According to PBEsol, TeCr3O8 in Pm has a magnetic moment of 0.50 μB per atom. According to revPBE, Ga5YN6 in Cm has a harmonic average of the effective mass of holes over crystal directions of 1.415 m₀. At the PBE level, AgWK2I6 in Fm-3m shows a mean density of states in a window of roughly ±0.2 eV centred on E_F of 1.079 states/eV per atom. At the EAM (force field) level, NiPd2Co in Cmmm shows an arithmetic mean of the Voigt and Reuss shear moduli of 56.33 GPa, an isotropic Young's modulus in the Voigt–Reuss–Hill (VRH) scheme of 152.5 GPa, a Voigt-Reuss-Hill Poisson ratio ν_VRH of 0.354, a longitudinal sound speed in the polycrystalline material of 4.885 km/s, a polycrystalline shear wave velocity of 2.324 km/s and a Debye characteristic temperature from elastic data of 329.7 K. According to GW (G₀W₀@PBE), ordered Sn0.5Ge0.5O2 in P-421m has a calculated VBM–CBM gap of 1.96 eV. At the PBEsol level, spinel CdCr2S4 in Fd-3m (spins alternating (001) planes) shows an atomic volume of 18.6 A^3/atom. When CdCr2S4 (Fd-3m) is measured, the volume is 19.05 Å³/atom (diffraction). According to WC, Al2Sc in Fd-3m (in the DyAl2 lattice) has a mean density of states in a window of roughly ±0.2 eV centred on E_F of 0.638 states/eV per atom. At the HSE06@PBE level, La2MgSiO6 in P4/mmm shows a calculated minimum direct energy gap of 4.994 eV. According to r2SCAN, Ag2Cr9O19 in C2/m has a magnetic moment of 0.60 μB per atom. According to PBEsol, CuAgSc2Cl8 in P-4 ((110) plane strained biaxially by +1.5%) has a strain energy E_s of 0.275 meV per atom and a mean in-plane stress (negative in compression) of 0.183 GPa. According to PBE, RuTiPb2O6 in P4/mmm has a mean density of states in a window of roughly ±0.2 eV centred on E_F of 0.365 states/eV per atom and an electron spin polarization in an energy window around E_F of 20.80 %. According to EAM (force field), Al7Mo6 in R-3m (remark: doubtful: it relaxed to a cell whose proportions differ from the given one's by over 8%) has an atomic volume of 16.2 A^3/atom.